Computed values

Task: estimate the HSE06 result for the (11-20) surface plane of Pb4CdSTe4 (R3m, no. 160) (4.4 Å thin film).
Answer: computed Eg (direct) 1.944 eV

Task: estimate the LDA result for GeTe (Ibam).
Answer: average volume per atom 33.9 A^3/atom
Experiment gives GeTe (Fm-3m) a volume of 27.16 Å³/atom (diffraction).